At the DFT-r2SCAN level, InS (Pnnm, orthorhombic) ((010) in-plane biaxial strain of -3%) shows an average volume per atom of 24 Å³ per atom. In the lab, unstrained InS (Pnnm) shows a volume of 23.29 Å³/atom (diffraction).
At the DFT-r2SCAN level, LaYTl2S4 (P2/m) (+1.6% biaxial strain in the (001) plane) shows an average volume per atom of 28 Å³ per atom.
According to DFT-r2SCAN, antiperovskite Er3InC (Pm-3m) (remark: not the ground state) has an average volume per atom of 23 Å³ per atom.
At the HSE03 level, CuGaLaNi (R3m, rhombohedral) (ε_[11̄00] = +3%, uniaxial) shows an average volume per atom of 19 Å³ per atom.
According to rVV10, HfS₄Te (C2/m, monoclinic) has an average volume per atom of 24 Å³ per atom.
According to DFT-PBEsol, NNb₂ (P6₃/mmc, hexagonal) has an average volume per atom of 13 Å³ per atom.
According to DFT (LDA), PbF2 (Fm-3m) has an average volume per atom of 16 Å³ per atom. When it is measured, the volume is 17.38 Å³/atom (diffraction).
According to DFT-PBEsol, HfPt₁₀Ta (C2/m, monoclinic) ((001) in-plane biaxial strain of -3%) has an average volume per atom of 15 Å³ per atom.
According to DFT-r2SCAN, Rb2HgGeSe4 (I-42m) (-0.5% biaxial strain in the (100) plane) has an average volume per atom of 30 Å³ per atom.
At the HSE12s level, MgPd₂Pt (P4/mmm, tetragonal) ((001) in-plane biaxial strain of +1%) shows an average volume per atom of 15 Å³ per atom.
According to HISS, HgPtTi (P4/nmm, tetragonal) has an average volume per atom of 18 Å³ per atom.
At the rVV10 level, SbSCl (C2/m) shows an average volume per atom of 26 Å³ per atom.
According to vdW-DF-cx, HfPdCuSi2 (I-4m2) has an average volume per atom of 15 Å³ per atom.
According to r2SCAN+rVV10, S₂Se₄Sn₂W (P3m1, trigonal) has an average volume per atom of 23 Å³ per atom.
At the SevenNet-0 (machine-learned potential) level, PbS₂ (Pnnm, orthorhombic) shows an average volume per atom of 29 Å³ per atom.
According to DFT-r2SCAN, AlCoMnTa (F4̄3m, cubic) (P = 1.5 GPa) has an average volume per atom of 13 Å³ per atom.